First-principles data

[PBEsol] AlPbO3 [P-31m]: lowest Γ-point phonon frequency excluding acoustic modes (imaginary reported as negative) = 73.65 1/cm, average κL at 300 K = 10.05 W/m-K, lattice contribution to the thermal conductivity normal to the c axis at 300 K = 11.82 W/m-K, phonon thermal conductivity along the c-axis at 300 K = 6.508 W/m-K, directionally averaged lattice thermal conductivity at 300 K without isotope scattering = 10.06 W/m-K
[PET-MAD-S 1.6 (machine-learned potential)] Pb₂Sn₂SeSTe₂ [Pm]: bulk modulus K = 27 GPa
[HISS+SOC] AgCuSc₂Se₄ [I4̄2m]: theoretical minimum direct band gap = 2.662 eV
[r2SCAN] RuGaGe [F4̄3m]: mean atomic volume = 16.7 Å3/atom
[PET-MAD-S 1.6 (machine-learned potential)] La₂Cu₂GeSi [P4mm]: bulk modulus K = 56 GPa
[PBEsol] Ta8ZrNb [P-1]: mean atomic volume = 18.0 Å3/atom
[HSEsol] Au2Ge2BiSb [Pm], +1% uniaxial strain along [001] (remark: doubtful: it relaxed to a cell whose proportions differ from the given one's by over 8%): theoretical band gap Eg = 0.00 eV
[r2SCAN] TaZrC₂ [Pmmn]: electron-phonon resistivity at 300 K = 21.2 μΩ cm
[PBEsol] TaW5 [Cmmm], -3.6% uniaxial strain along [001], other dimensions held: N(E) within ~0.2 eV of EF = 0.368 states/eV per atom, energy difference ΔE with respect to the unstrained lattice = 34.66 meV atom⁻¹, longitudinal stress in uniaxial tension (+) or compression (−) = -20.22 GPa
[r2SCAN] Nb₄CN₃ [Pm]: electron-phonon coupling strength λ = 1.014, electronic mean free path at T = 300 K = 2.142 nm
[MGGAC] RbK₄CuO₂S [P4/mmm]: theoretical minimum direct band gap = 1.712 eV
[r2SCAN] Sr₂Ni₃ [Immm]: ΔEf = 0.06 eV/atom
[HSE06] NiAuBi₂ [P3̄m1] (remark: doubtful): avg. Fermi velocity vF = 8.211 10⁵ m/s
[PBEsol] Hg2InAlCl4 [Cm] (remark: doubtful): CBM effective mass = 0.61 mₑ
[r2SCAN+rVV10] SnGe₃SeTe₃ [Pm], -0.5% biaxial strain in the (001) plane: largest Ge–ligand distance in the first coordination shell = 2.795 Å, εzz (z normal to the (001) plane) = 0.203 %
[mBEEF] Zn₂Sb [P6₃/mmc], on the lattice of Au2Sb: N(E) within ~0.2 eV of EF = 0.394 states/eV per atom
[PBEsol] Mn2CoGe [F-43m], +1.5% shear strain between [110] and [001] (remark: doubtful): total magnetic moment per atom = 0.75 μB per atom [experiment: unstrained Mn2CoGe (F-43m): saturation moment per atom = 0.7475 μB (polycrystal, 5 K, SQUID)]
[SCAN+rVV10] La₂RuZn₃ [R3̄m]: N(E) within ~0.2 eV of EF = 0.727 states/eV per atom
[mTASK] Ga₇PAs₆ [R3m]: theoretical band gap Eg = 1.70 eV
[Tersoff (force field)] ordered Si₀.₅Ge₀.₅ [R3̄m], +1% biaxial strain in the (11-20) plane: mean atomic volume = 21.6 Å3/atom
[HSE06] B₄PAsSb₂ [Pmm2], at 2 GPa (remark: without LO-TO splitting): highest optical phonon frequency at Γ = 737 1/cm
[MS-PBEl] Ni4NbWAl6 [C2/m]: mean atomic volume = 13.4 Å3/atom
[r2SCAN] CsScGeBr6 [P312], at 2 GPa (remark: without LO-TO splitting): highest optical phonon frequency at Γ = 264 1/cm
[r2SCAN] YHf₂ [R3̄m]: ρph(300 K) in the ab plane = 78.51 μΩ cm, phonon-limited resistivity along the c axis at 300 K = 93.37 μΩ cm, electron-phonon coupling strength λ = 0.893, electronic mean free path at T = 300 K = 2.485 nm